Formula  Space group  System  Theory  Average volume per atom [Å3/atom]  lab value
ordered Ge0.5Si4.5C2  Cm  (100) biaxial strain, ε = +1.5%  r2SCAN meta-GGA  14.5  -
Hf2CN  P4/mmm  -  PET-OMat-S (machine-learned potential)  12.1  -
magnesium lead fluoride (Mg3PbF8)  Pm-3m  -  PBEsol+D3  11.9  -
titanium tungsten oxide (TiWO5)  Amm2  (010) biaxial strain, ε = +2.4%  PET-OMAD-S (machine-learned potential)  13.3  -
BaZnSeTe  R3m  -  GGA-PBEsol  29.1  -
Pb2TiNbO6  P4/mmm  -  SevenNet-l3i5 (machine-learned potential)  13.2  -
BeCo intermetallic  Pm-3m  -  GGA-PBE  8.7  volume 8.85 Å³/atom (diffraction)
CuAu-I ordered GaInAs2  P-4m2  -1% biaxial strain in the (001) plane  DFT-LDA  24.6  -
barium iron manganese oxide (BaFe2Mn2O8)  R-3  -  PBE+U  14.3  -
WSTe  P-6m2  -  r²SCAN+rVV10  21.6  -
face-centered cubic Au  -  -  PET-MAD-S 1.6 (machine-learned potential)  17.8  volume 16.88 Å³/atom (293 K, diffraction)
ordered InAs0.5Sb0.5  P-4m2  -  RPBE  34.7  -
Ag6ZnAl intermetallic  P4/mmm  -  PET-OMAD-S (machine-learned potential)  16.0  -
Fe2Co3Ni3 intermetallic  P4mm  -  MACE-MPA-0 (machine-learned potential)  11.2  -
AgGaSeTe  Cm  uniaxial strain ε = -2.4% along [001]  PET-MAD-S 1.6 (machine-learned potential)  23.1  -
CaPt5 intermetallic  P6/mmm  -  GGA-PBEsol  17.9  -
ReSSe  R3m  -  PBE+D3(BJ)  17.9  -
rock-salt SnTe  -  (001) biaxial strain, ε = -1.5%  SevenNet-0 (machine-learned potential)  32.0  unstrained SnTe (Fm-3m): volume 31.55 Å³/atom (diffraction)
SnTiO2S  P4/mmm  -  DFT-LDA  14.4  -
GeSi5C6  P3m1  -  r²SCAN+rVV10  10.6  -
anatase HfO2  -  -  PBE+U  14.2  HfO2 (P21/c): volume 11.53 Å³/atom (diffraction)
Gd2AuGeSi2  Fmmm  -  PBE+U  20.9  -
PdAu2In intermetallic  P3m1  under 8 GPa pressure  r2SCAN meta-GGA  17.2  -
ordered GeS0.5Se0.5  Pmc21  (001) biaxial strain, ε = -1.5%  DFT-LDA  20.4  -
Sn3C2Ge  Imm2  -  GGA-PBEsol  19.4  -
theta-Al2Cu  -  -  DFT-LDA  14.1  volume 14.96 Å³/atom (diffraction)
ZrCrCo intermetallic  Amm2  -  GGA-PBE  14.4  -
rhombohedral Bi  -  -  DFT-LDA  33.6  volume 35.07 Å³/atom (78 K, diffraction)
WMo5 intermetallic  P4/mmm  -  DFT-LDA  15.2  -
platinum palladium silicide (PtPdSi2)  Pmn21  -  r2SCAN meta-GGA  14.9  -
TaMoS2Se2  P3m1  -  rev-vdW-DF2  20.2  -
WTiS2Se2  P3m1  -  rev-vdW-DF2  19.7  -